Calculated properties

## RbTl2RuF6 (No. 59)
r2SCAN meta-GGA results
⟨q_Bader⟩(Rb): 0.92 e
⟨q_Bader⟩(Tl): 0.86 e
⟨q_Bader⟩(Ru): 1.78 e
⟨q_Bader⟩(F): -0.74 e

## FePtSe4 (No. 12)
r2SCAN + spin-orbit coupling results
orbital moment per Fe atom for M ∥ [−0.02 −0.08 1]: 0.102 Bohr magnetons
orbital moment per Fe atom for M ∥ [0.93 0.15 1]: 0.069 Bohr magnetons

## scheelite-type LuVO4, lutetium antisite on the vanadium site (Lu(V)), in the growth environment that most promotes this defect
r2SCAN with HSE06 band edges results
E_form at the VBM (q = +3): 0.62 eV
E_form at the VBM (q = +1): 3.14 eV
E_form at the VBM (q = -1): 5.23 eV
E_form at the VBM (q = -2): 6.85 eV

## YPtGe2 (No. 71), n-type carriers
r2SCAN + spin-orbit coupling results
remark: The undoped crystal's own electrons and holes change the coefficient by 10 μV/K or more up to 10²¹ per cm³ at 300 K, up to 10²¹ at 600 K and up to 10²¹ at 900 K, and the second set's often at heavier doping and lower temperature too. Those values, of which some even have their sign reversed, hang on the overlap, and on giving electrons and holes the same relaxation time. HSE06 gives these bands no gap
300 K Seebeck coefficient when doped to 1e+18 carriers per cubic centimeter: 2 uV/K
300 K Seebeck coefficient when doped to 1e+19 carriers per cubic centimeter: 2 uV/K
300 K Seebeck coefficient when doped to 1e+20 carriers per cubic centimeter: 2 uV/K

## Fe6GaSi (No. 123), neutral gallium monovacancy (V(Ga)), gallium-rich environment
r2SCAN meta-GGA results
remark: ends as Fe on Ga's site, 4.5 Å from a vacancy of Fe
defect formation energy: 1.27 eV

## MgZrAu (P63/mmc)
r2SCAN meta-GGA results
magnitude of CQ(Zr): 0.904 MHz
highest NQR transition frequency for Zr: 0.271 MHz
electric field gradient Vzz at Au: -3.20 ×10²¹ V/m²
EFG asymmetry (Au): 0.00
magnitude of CQ(Au): 42.3 MHz
highest NQR transition frequency for Au: 21.2 MHz

## CIPS (CuInP2S6) (No. 9)
r2SCAN + spin-orbit coupling results
number density of carriers of each sign without doping at 900 K: 9.4e+14 cm⁻³

## Sr4BiO6 (No. 167)
r2SCAN meta-GGA results
formation energy: -2.45 eV per atom

## double perovskite Sr2CaOsO6
r2SCAN shifted to the HSE06 gap results
index of refraction at 589 nm: 1.83

## ordered InSe0.75S0.25 (No. 186)
HSE06 + spin-orbit coupling results
intrinsic thermopower at 600 K: -449 uV/K
intrinsic thermopower at 900 K: -316 uV/K

## RbOsHBr6 (No. 1), 189Os Mössbauer spectroscopy
r2SCAN+rVV10 results
e²qQ for Os: 18.77 mm/s
electric field gradient Vzz at Os: 26.4 ×10²¹ V/m²
EFG asymmetry (Os): 0.69

## rhombohedral Bi2Se3 (R-3m)
PBE0 results
volume: 31.2 Å^3/atom
expt.: volume = 28.38 Å³/atom (diffraction)

## Ba3Ir4Ge16 (I4/mmm)
r2SCAN meta-GGA results
electric field gradient Vzz at Ir: 10.6 ×10²¹ V/m²
EFG asymmetry (Ir): 0.54
magnitude of CQ(Ir): 209 MHz
highest NQR transition frequency for Ir: 110 MHz

## Cmce BaSiN2(010) on P-43m Cu3NbS4(110)
r2SCAN+rVV10 results
work of separation W_sep: 0.79 J m-2
potential step due to the interface dipole: -4.24 eV

## NiIrVS4 (No. 74)
r2SCAN + spin-orbit coupling results
MAE per unit volume: 2.10 MJ/m³
magnetocrystalline anisotropy (MCA): 0.76 meV per magnetic atom

## Ni4Rh2Zn (No. 12)
r2SCAN + spin-orbit coupling results
orbital moment per Rh atom for M ∥ [1 0 −0.58]: 0.049 Bohr magnetons
orbital magnetic moment of rhodium with spins along the b axis: 0.051 Bohr magnetons

## MnAg2Au (No. 139)
r2SCAN meta-GGA results
electric field gradient Vzz at Au: -7.05 ×10²¹ V/m²
EFG asymmetry (Au): 0.58
magnitude of CQ(Au): 93.2 MHz
highest NQR transition frequency for Au: 49.2 MHz

## ordered Cd0.125Zn0.875Se (No. 216), praseodymium at the cadmium position (Pr(Cd))
HSE06 hybrid DFT results
remark: further charges may be stable; 4f levels left out
(0/+) level relative to the valence band maximum: 2.19 eV

## Sr2CaMoO6 (No. 14), p-type carriers
HSE06 + spin-orbit coupling results
remark: The holes are so heavy that they may hop rather than move in bands, which the calculation assumes
maximum PF/τ at 300 K: 13 ×10¹⁰ W/(m K² s)
maximum PF/τ at 600 K: 14 ×10¹⁰ W/(m K² s)
maximum PF/τ at 900 K: 16 ×10¹⁰ W/(m K² s)

## Rb3MgHg2F9 (P-3m1)
r2SCAN meta-GGA results
magnitude of CQ(Hg): 6.46 MHz
highest NQR transition frequency for Hg: 3.23 MHz

## Na2NbI6 (No. 148)
r2SCAN+rVV10 shifted to the HSE06 gap results
absorption threshold for vertical transitions at α = 10 μm⁻¹: 2.37 eV

## Rh8Ir2Pt (No. 12), 193Ir Mössbauer spectroscopy
r2SCAN meta-GGA results
nuclear quadrupole splitting of Ir: -0.10 mm/s
electric field gradient Vzz at Ir: -0.67 ×10²¹ V/m²
EFG asymmetry (Ir): 0.18

## BaNbSbO6 (No. 163), tungsten at the antimony position (W(Sb))
r2SCAN with HSE06 band edges results
remark: further charges may be stable
(0/+) level relative to the valence band maximum: 3.48 eV
(0/+) level's depth below the conduction band minimum: 0.73 eV

## Ba2SrIn3 (Cmmm)
r2SCAN meta-GGA results
universal elastic anisotropy (AU): 1.6

## Zr4AuC2S (P-6m2), 197Au Mössbauer spectrum
r2SCAN meta-GGA results
nuclear quadrupole splitting of Au: -3.06 mm/s
electric field gradient Vzz at Au: -28.9 ×10²¹ V/m²
EFG asymmetry (Au): 0.00

## Gd3Ga5O12 (No. 230), temp. 600 K
r2SCAN meta-GGA results
ω at 50% κph accumulation: 45 cm⁻¹
ω at 90% κph accumulation: 90 cm⁻¹

## C4H10Hg2O6P2 (No. 14)
r2SCAN+rVV10 results
electric field gradient Vzz at Hg: -51.5 ×10²¹ V/m²
EFG asymmetry (Hg): 0.08
magnitude of CQ(Hg): 482 MHz
highest NQR transition frequency for Hg: 241 MHz

## IrPtGe6S2 (P-1), 193Ir Mössbauer spectrum
r2SCAN meta-GGA results
nuclear quadrupole splitting of Ir: 2.77 mm/s
electric field gradient Vzz at Ir: 17.7 ×10²¹ V/m²
EFG asymmetry (Ir): 0.32

## Hg6Si2O7 (No. 12)
r2SCAN meta-GGA results
polaron mass for electrons: 1.0 m_0

## Ce2OsRhAs2O2 (P-4m2)
r2SCAN meta-GGA results
net magnetic moment μ: 0.24 μ_B/atom

## K3LiAuO4 (No. 15)
r2SCAN meta-GGA results
electric field gradient Vzz at Au: 41.0 ×10²¹ V/m²
EFG asymmetry (Au): 0.18

## CaRhPtAl5 (No. 44)
r2SCAN meta-GGA results
electric field gradient Vzz at Pt: 10.2 ×10²¹ V/m²
EFG asymmetry (Pt): 0.69